Formula & Symmetry & System & Theory & Remark & Result & experiment \\
\hline
WC-type molybdenum mononitride(11-20) slab & - & 4.3 Å film & DFT (PBE) & - & ⟨d$_{NN}$⟩ 2.090 Å; extent of the slab's atomic coordinates along the surface normal 2.717 Å; shortest interatomic distance 2.062 Å & - \\
Ga$_{2}$NAs & R3m & neutral O$_{\mathrm{i}}$ defect, 28-atom cell, from the pure elements & r2SCAN meta-GGA & doubtful: it includes the strain energy of another functional's geometry & defect formation enthalpy ΔH$_{f}$ -3.1 eV & - \\
InGa2ScN4 & P3m1 & (11-20) surface, 5.0 Å film & DFT-LDA & - & electron affinity χ 4.0 eV & - \\
Hf$_{2}$Zr$_{3}$TiN$_{6}$ & P3m1 & - & r2SCAN+rVV10 & - & electronic density of states near the Fermi level (within about 0.4 eV) 0.323 states/eV per atom & - \\
ordered In$_{0.5}$Ga$_{0.5}$Se & P-3m1 & Zn$_{\mathrm{Ga}}$ defect, under -1.2% of biaxial strain in the (0001) plane, 1 in 8 & r2SCAN+D3(BJ) & doubtful: the moment doesn't fit the electron count, so bands are partly filled on this k-mesh & M$_{tot}$ per cell 0.555 Bohr magnetons; largest local magnetic moment (spin contribution) 0.023 Bohr magnetons & - \\
aluminum phosphate(001) slab & P2$_{1}$ & 9.0 Å film & PBE0@PBE & - & calculated bandgap 6.4 eV & bulk AlPO4 (phase not stated): optical gap 8.1 eV \\
InAl5N6 & P3m1 & - & r2SCAN meta-GGA & - & calculated max. energy gap near E$_{F}$ 1.938 eV; calculated highest occupied to lowest unoccupied eigenvalue gap 1.938 eV & - \\
gamma-HAlO$_{2}$ & Cmc2$_{1}$ & - & PBE+D3(BJ) & - & E$_{form}$ -2.3 eV/atom & formation enthalpy -996.1 kJ/mol (calorimetry) \\
TiMo & Pm-3m & Ta$_{\mathrm{Mo}}$ defect, 1 in 16 & WC & - & electronic density of states near the Fermi level (within about 0.4 eV) 1.434 states/eV per atom & - \\
aluminum antimonide & P3m1 & Pb$_{\mathrm{Al}}$ defect, 1 in 18 & DFT (PBEsol) & - & unit cell dimension a 4.379 Å; unit cell dimension c 7.187 Å; average distance from the dopant site to its 4 nearest neighbors 2.932 Å; relative change in volume per atom 1.771 % & - \\
InCr3O4Cl4 & - & sheet & r2SCAN meta-GGA & doubtful & electron affinity χ 4.6 eV & - \\
InAlS$_{3}$(10-10) slab & R-3 & 5.5 Å film & PBE+D3 & - & electron affinity χ 4.7 eV & - \\
Mn$_{2}$FeSSe$_{2}$ & P3m1 & neutral V$_{\mathrm{Se}}$ defect (next to 3 Fe and 3 Mn), 24-atom cell & TPSS & - & electronic density of states near the Fermi level (within about 0.4 eV) 0.657 states/eV per atom; DOS spin polarization near E$_{F}$ -4.30 %; M$_{tot}$ per cell 39.48 Bohr magnetons; largest local magnetic moment (spin contribution) 3.896 Bohr magnetons & - \\
hafnium germanate & I4$_{1}$/a & - & HSE06@PBE & - & calculated bandgap 6.2 eV & - \\
TaWMo$_{2}$ & Fm-3m & - & r2SCAN+SOC & - & electronic density of states near the Fermi level (within about 0.2 eV) 0.441 states/eV per atom; average electron speed at the Fermi level 7.328 10⁵ m/s & - \\
MgCd$_{2}$S$_{3}$(010) slab & Imm2 & 6.1 Å film & HSE06@PBE & - & calculated smallest direct gap 3.150 eV & - \\